{"formula": "Li2FeS3", "sg": "Cm", "xc": "PBEsol", "average first-shell bond length around the S site [angstrom]": 2.242}
{"formula": "Y2PCl3", "sg": "P4/mmm", "case": "+1% uniaxial strain along [110]", "xc": "PBEsol", "DOS near EF (about ±0.2 eV) [states/eV per atom]": 0.259, "E(ε) − E(0) [meV/atom]": 0.677, "uniaxial tensile stress (negative in compression) [GPa]": 0.884}
{"formula": "Y3MnO6", "sg": "Cmc21", "xc": "PBE+U", "net magnetization [μB/atom]": 0.40}
{"formula": "CdMn3S4", "sg": "P-3m1", "case": "at 1.5 GPa", "xc": "LDA", "net magnetization [μB/atom]": 0.61}
{"formula": "TiNiSi2", "sg": "P4/mmm", "xc": "PET-OMat-S (machine-learned potential)", "remark": "without LO-TO splitting", "top zone-centre optical mode [1/cm]": 392}
{"formula": "HfNb5CN5", "sg": "P3m1", "case": "at 8 GPa", "xc": "r²SCAN", "DOS near EF (about ±0.4 eV) [states/eV per atom]": 0.386}
{"formula": "NbTiCr2N2", "sg": "P4mm", "xc": "RPBE", "calculated electronic band gap [eV]": 0.00}
{"formula": "MnFe4Ni5", "sg": "P2/m", "xc": "MEAM (force field)", "frequency of the lowest Γ-point optical mode (negative values denote imaginary frequencies) [1/cm]": -50.48}
{"formula": "B2 MnZn", "case": "(001) plane strained biaxially by +1.6%", "lab value": "unstrained MnZn (Pm-3m): volume = 14.47 Å³/atom (diffraction)", "xc": "RPBE", "volume [Å³/atom]": 14.5}
{"formula": "InGaS2", "sg": "P-6m2", "case": "at 1.5 GPa", "xc": "PBE+D3(BJ)", "volume [Å³/atom]": 22.9}
{"formula": "Al2PSb", "sg": "P-4m2", "xc": "r²SCAN", "volume [Å³/atom]": 24.7}
{"formula": "SnGeO4", "sg": "Cmmm", "case": "uniaxial [100] strain of +1.6%", "xc": "HSE06@PBE", "calculated Eg^dir [eV]": 2.240}